First-principles data

Calculations on tetragonal WCo4Al5 [#123] with r²SCAN+rVV10 yield a net magnetic moment μ of 0.1 Bohr magnetons per atom. With HSE06+D3(BJ), we obtain for trigonal Li2TiBr6 [#162] (remark: doubtful: it includes the strain energy of another functional's geometry) a heat of formation of -1.7 eV/atom. Calculations on orthorhombic indium monoantimonide [#63] with r2SCAN yield a volume per atom of 29 Å³ per atom. When InSb (F-43m) is measured, the volume is 33.85 Å³/atom (diffraction). Calculations on 3R-WS2 [R3m] (+3% shear strain between [1-100] and [11-20]) with LDA (remark: doubtful) yield an effective mass of electrons of 0.55 m₀. Calculations on Lu2NBi [P4/nmm] with SevenNet-l3i5 (machine-learned potential) yield a C11 of 66.70 GPa, a C12 of 169.1 GPa, a C13 of 33.16 GPa, a C33 of 147.7 GPa and a C44 of 16.02 GPa. Calculations on tetragonal ordered K0.5Na0.5AlGe [#99] (pressurized to 4 GPa) with HSE06 yield a computed VBM–CBM gap of 0.0 eV. With PET-OMat-S (machine-learned potential), we obtain for monoclinic ordered Cd0.6Zn0.4S0.2Te0.8 [#8] a compression modulus of 40 GPa. Calculations on Ti2NbNi3Cu3Al3 [Imm2] with HSE06 yield a density of electronic states g(E) within roughly 0.4 eV on either side of the Fermi level of 0.225 states/eV per atom. Calculations on hexagonal FePdS2 [#187] with HSE06 yield a volume per atom of 17 Å³ per atom. Calculations on Li2SrO2 [P-3m1] with r2SCAN yield a heat of formation of -2.4 eV/atom. Calculations on monoclinic Mg2Ge3 [#12] with r2SCAN yield a heat of formation of 0.1 eV/atom. Calculations on orthorhombic HfPtO4 [#65] with SevenNet-l3i5 (machine-learned potential) yield a volume per atom of 12 Å³ per atom. With r2SCAN, we obtain for rhombohedral LaNiO3 (+2.4% uniaxial deformation along [1-100], cell otherwise fixed) a computed VBM–CBM gap of 0.0 eV. Measurements on unstrained LaNiO3 (R-3c) find a band gap of 0 eV (a metal, no gap). Calculations on trigonal RuTi2O6 [#149] (biaxial ε_∥ = +1.5%, (0001) plane) with PBEsol yield a computed VBM–CBM gap of 0.0 eV. With r²SCAN+D3(BJ), we obtain for rhombohedral InGaS3 [#160] (remark: doubtful) a directionally averaged hole effective mass (harmonic mean) of 0.798 m₀. Calculations on monoclinic Fe5Ni6Ge [#12] with HSE06 yield a net magnetic moment μ of 1.7 Bohr magnetons per atom.